First-principles data

## trigonal C2CrMo(10-10) in P-3m1, trigonal, 4.9 Å film
DFT (PBE) results
remark: doubtful
electron work function: 4.51 eV

## K2S in Fm-3m
r2SCAN meta-GGA results
volume per atom: 33.9 Å³/atom
lab value: volume 33.65 Å³/atom (diffraction)

## orthorhombic AlAsNi2 in Pmn21, orthorhombic
r2SCAN meta-GGA results
N(E_F): 0.327 states/eV per atom

## Pb2SSe in R-3m, (11-20) surface, 6.5 Å film
DFT (PBE) results
electron work function: 4.35 eV

## tetragonal AlAs5Ga4(100) in I-4, tetragonal, 9.1 Å film
DFT (PBE) results
electron affinity χ: 3.60 eV

## Pb3SSe2 in Immm, (001) surface, 19.6 Å film
PBE+SOC results
electron work function: 4.57 eV

## cubic AsLi3(111) in Pm-3m, cubic, 11.4 Å film
RPBE results
remark: doubtful: it includes the strain energy of another functional's geometry
specific surface energy: 0.37 J/m^2

## CaCu5-type Co5Y
DFT (PBEsol) results
theoretical density: 8.084 g/cc
average nearest-neighbor distance ⟨d_NN⟩: 2.461 Å
cell parameter a: 4.833 Å
c: 3.894 Å
avg. distance from Co to its 6 NNs: 2.400 Å
lab value: density 7.618 g/cm³ (CaCu5 type, X-ray density), a = 4.945, c = 3.968 Å (CaCu5-type hexagonal, powder, 290 K, neutron diffraction)